Simulation summary

formula & symmetry & theory & mean atomic volume [Å³ per atom] & expt. \\
\hline
BaCdZn2F8 & P-1 & DFT-r2SCAN & 14.7 & - \\
C5H11NO5S & P-1, no. 2 & r²SCAN+rVV10 & 8.4 & volume = 8.80 Å³/atom (115 K, diffraction) \\
intermetallic Hf2NbZn & P4/mmm, no. 123 & DFT-r2SCAN & 18.8 & - \\
MgPd8Te2 (magnesium palladium telluride) & C2/m, no. 12 & DFT-r2SCAN & 16.9 & - \\
K2TlAsBr6 & R3 & r²SCAN+rVV10 & 35.0 & - \\
CuMg14NiO16 (copper magnesium nickel oxide) & P4/mmm, no. 123 & r²SCAN+U & 9.3 & - \\
MgSc2Se3 (magnesium scandium selenide) & Immm, no. 71 & DFT-r2SCAN & 20.4 & - \\
CrS2 (chromium sulfide) & Fd-3m, no. 227 & DFT-r2SCAN & 18.2 & - \\
Sc2Hf2BiSb (scandium hafnium bismuth antimonide) & I4mm, no. 107 & DFT-r2SCAN & 23.3 & - \\
C24H8 & Cmc2_1, no. 36 & r²SCAN+rVV10 & 12.4 & volume = 12.82 Å³/atom (156 K, diffraction) \\
Zr6AsSe2 & Pnnm, no. 58 & DFT-r2SCAN & 20.3 & - \\
Cs4PaNp3S12 (cesium protactinium neptunium sulfide) & Im-3m, no. 229 & r²SCAN+rVV10 & 28.6 & - \\
Sr2NiCu3As4 (strontium nickel copper arsenide) & P-4m2, no. 115 & DFT-r2SCAN & 18.3 & - \\
Nd5Tc2O12 (neodymium technetium oxide) & C2/m, no. 12 & DFT-r2SCAN & 14.5 & - \\
BaIrP (barium iridium phosphide) & Cmce, no. 64 & DFT-r2SCAN & 24.8 & - \\
Tl2RhW3O12 (thallium rhodium tungsten oxide) & C2/m, no. 12 & DFT-r2SCAN & 14.9 & - \\
PbNi2GeO6 & R3, no. 146 & r²SCAN+U & 10.7 & - \\
Y3RuIn3Ge2 (yttrium ruthenium indium germanide) & P-62m, no. 189 & DFT-r2SCAN & 22.1 & - \\
intermetallic HfPd4Au2 & P1, no. 1 & DFT-r2SCAN & 16.2 & - \\
Y2Pd3AgGe4 & P-4m2 & DFT-r2SCAN & 18.6 & - \\
intermetallic CaSn3 & Pm-3m, no. 221 & DFT-r2SCAN & 26.6 & volume = 26.49 Å³/atom (diffraction) \\
La2Ni4Sn3Sb & P-4m2 & DFT-r2SCAN & 20.3 & - \\
C10H21ClN2O & P21 & r²SCAN+rVV10 & 8.2 & - \\
BaSnSiSe4 & P2_1/m, no. 11 & r²SCAN+rVV10 & 28.6 & - \\
NiGeP & P2_1/c, no. 14 & DFT-r2SCAN & 14.4 & - \\
SrCe(AsO4)2 & I-4, no. 82 & DFT-r2SCAN & 12.7 & - \\
Ce(AsO4)Cl & C2/m, no. 12 & DFT-r2SCAN & 16.4 & - \\
ordered In0.5Al0.5Cl3 & C2, no. 5 & r²SCAN+rVV10 & 24.2 & - \\
ZrS2I2 & P-1, no. 2 & r²SCAN+rVV10 & 30.9 & - \\
TcP4 (technetium phosphide) & Pbca, no. 61 & DFT-r2SCAN & 15.7 & - \\
intermetallic ScHf2Rh2 & Cmcm, no. 63 & DFT-r2SCAN & 18.0 & - \\
Cd(NH3)2I2 & C2/m, no. 12 & r²SCAN+rVV10 & 15.8 & - \\